First-principles data

- Al6PAs5 (space group C2), (100) surface, 12.0 Å film: vdW-DF-cx conduction band minimum below the vacuum level 4.27 eV
- ordered AlP0.5As0.5 (space group C222), As-site Sb (Sb_As) (site 2 of 2), 1 of 18 replaced: TASK theoretical widest gap in the density of states around E_F 2.215 eV, theoretical energy gap between occupied and unoccupied states 2.215 eV
- indium gallium aluminum phosphide (In2GaAl3P6) (space group P3m1): revTPSS theoretical widest gap in the density of states around E_F 1.172 eV, theoretical energy gap between occupied and unoccupied states 1.172 eV
- TlCrOsO6 (space group P312), (11-20) surface, 7.6 Å film: r2SCAN meta-GGA (remark: doubtful: it includes the strain energy of another functional's geometry) surface energy γ 0.09 J/m^2
- tetragonal double perovskite Ba2YTaO6: mTASK theoretical widest gap in the density of states around E_F 5.052 eV, theoretical energy gap between occupied and unoccupied states 5.052 eV; vs experimental value: Ba2YTaO6 (Fm-3m): band gap 4.6 eV (powder, diffuse reflectance)
- Hf-Pd-In compound Hf3Pd2In3 (space group P-62m), (10-10) facet, 6.4 Å thick film: r2SCAN meta-GGA average nearest-neighbor distance ⟨d_NN⟩ 2.729 Å, extent of the slab's atomic coordinates along the surface normal 4.776 Å, smallest interatomic separation 2.679 Å
- hafnium zirconium chromium nitride (Hf2Zr3CrN6) (space group P-3m1), Zr-site Ti (Ti_Zr) (site 2 of 2), 1 of 9 replaced: r2SCAN meta-GGA DOS near E_F (about ±0.4 eV) 0.289 states/eV per atom, spin polarization near the Fermi level -16.47 %, total spin moment m_s of the cell 5.551 Bohr magnetons, largest on-site spin moment 2.209 Bohr magnetons
- ordered W0.4Mo0.6S1.2Se0.8 (space group Cm), freestanding sheet, 2 layers thick: optB88-vdW ionization energy 5.38 eV
- ordered W0.5Mo0.5S0.5Se1.5 (space group P21/m): TM (remark: doubtful) electron effective mass 0.80 m_e
- ordered In0.5Ga0.5Sb (space group Pmc21): HSE06 hybrid DFT (remark: doubtful: it includes the strain energy of another functional's geometry) formation energy from the elements -0.22 eV/atom
- Mg5AuZn2 (space group Fmmm), neutral Mg-on-Zn antisite, 32-atom cell: r2SCAN meta-GGA average outward movement of the atoms coordinating the defect site 0.107 Å, displacement d_max of the most displaced host atom 0.278 Å
- titanium platinum telluride (TiPtTe4) (space group P-3m1), neutral missing Te atom (v_Te) (next to 3 Pt), 24 atoms/cell: r²SCAN+D3(BJ) average outward movement of the atoms coordinating the defect site 0.089 Å, displacement d_max of the most displaced host atom 0.089 Å
- Cu3Au-type Ni3In, Ni-site Sn (Sn_Ni), 1 of 24 replaced: r2SCAN meta-GGA (remark: doubtful) total spin moment m_s of the cell 3.57 Bohr magnetons
- IrSbP(010) surface (space group P21/c), 6.2 Å thick film: HSE06 hybrid DFT ionization energy 5.27 eV
- ordered FeGe4As1.5P2.5 (space group P1): PET-OMat-S (machine-learned potential) bulk modulus K 83 GPa
- BaFeO3 (space group Pm-3m), Y substituting for Ba, 1 in 7: SOGGA (remark: doubtful: it includes the strain energy of another functional's geometry) substitutional energy -2.31 eV